K3SbTe4 (No. 161); DFT (PBE); energy of formation -0.7 eV/atom
BaWGe (No. 129); DFT (PBE); energy of formation -0.1 eV/atom
NbWSe2Te2 (P3m1); rev-vdW-DF2; energy of formation -0.4 eV/atom
Co3Al4 (No. 12); PBE+rVV10L (remark: doubtful: it includes the strain energy of another functional's geometry); energy of formation -0.2 eV/atom
mercury ferrite (HgFe2O4) (No. 141); PBE+U; energy of formation -1.4 eV/atom
W2S3Se (No. 187), 20% unlike-species pairs, P-6m2 ordering; rev-vdW-DF2; energy of formation -0.9 eV/atom
CaPdCl6 (R-3); RPBE; energy of formation -1.2 eV/atom
gallium nitride (GaN), starting from the wurtzite structure; vdW-DF-cx (remark: doubtful: it includes the strain energy of another functional's geometry); energy of formation -0.7 eV/atom; vs measured: formation enthalpy -130 kJ/mol (a quantity whose measured values have been debated)
CoNiSi4 (No. 123); DFT (PBEsol); energy of formation -0.6 eV/atom
Rb2Au2Hf2PN3 (No. 42); vdW-DF-cx; energy of formation -0.6 eV/atom
Ga8Te2Se3S3 (P3m1); revPBE+D3(BJ); energy of formation -0.6 eV/atom
Sr2Au3Sb3O8 (No. 155); DFT (PBE); energy of formation -1.1 eV/atom